Computed values

According to rSCAN, CuSi (space group Pm-3m) has a theoretical bandgap energy of 0.00 eV.
At the HSEsol level, AuCdCuGeS3Te (space group P1) shows a theoretical bandgap energy of 0.85 eV.
At the HISS+SOC level, BaFLaS2 (space group P4/nmm) shows a theoretical bandgap energy of 1.53 eV.
Experimentally, unstrained S2W (3R, R3m) has an optical gap of 2.07 eV. At the DSH level, rhombohedral S2W (+2.4% uniaxial strain along [1-100]) shows a theoretical bandgap energy of 1.57 eV.
According to TPSS, Co2LaN2Sr (space group P-4m2) has a theoretical bandgap energy of 0.00 eV.
According to PBEsol, CN2Ta3Ti3 (space group P3m1) has a theoretical bandgap energy of 0.00 eV.
According to TASK, Ba2CdO3 (space group C2/c) has a theoretical bandgap energy of 3.48 eV.
At the HSE06 level, BGaInP3 (space group Cm) shows a theoretical bandgap energy of 1.18 eV.
At the PBEsol level, ordered AlAs0.2Sb0.8 (space group R3m) (+3% uniaxial strain along [1-100], other dimensions held) shows a theoretical bandgap energy of 0.23 eV.
According to r²SCAN, Mo3NbRu4 (space group P-6m2) has a theoretical bandgap energy of 0.00 eV.
According to mBEEF, BaCaO6SnTi (space group F-43m) has a theoretical bandgap energy of 3.60 eV.
At the PBEsol+D3 level, Cl3Sn (space group C2/m) shows a theoretical bandgap energy of 2.32 eV.
According to PBEsol+SOC, CrP (space group Cmcm) has a theoretical bandgap energy of 0.00 eV.
At the mBJ level, AgCaClSe (space group R-3m) shows a theoretical bandgap energy of 2.81 eV.
At the MS2 level, CsRbPtH2 (space group R3m) shows a theoretical bandgap energy of 2.41 eV.
At the HSEsol+SOC level, Pt2ScY (space group P4/mmm) shows a theoretical bandgap energy of 0.00 eV.
At the PBEsol level, AlLa2NY (space group P4/mmm) shows a theoretical bandgap energy of 0.00 eV.
At the HSE06 level, Au3In4 (space group R-3m) shows a theoretical bandgap energy of 0.00 eV.
In experiments on unstrained InO3Y (P63cm), the band gap is 3.8 eV (powder, diffuse reflectance edge). At the HSE06 level, orthorhombic InO3Y (+3% biaxial strain in the (001) plane, other dimensions held) shows a theoretical bandgap energy of 3.86 eV.
According to HSE06, K4Ca4BiAs3 (space group I4mm) has a theoretical bandgap energy of 1.83 eV.
According to LDA, IrSiY2 (space group Amm2) has a theoretical bandgap energy of 0.00 eV.
According to BEEF-vdW, Cu7Ge (space group Fm-3m) (+2.25% shear strain between [110] and [001]) has a theoretical bandgap energy of 0.00 eV.
At the HSE06 level, BaPdSn3 (space group I4mm) shows a theoretical bandgap energy of 0.00 eV.
At the GLLB-SC level, CuOSY (space group P4/nmm) (at 5 GPa) shows a theoretical bandgap energy of 3.61 eV.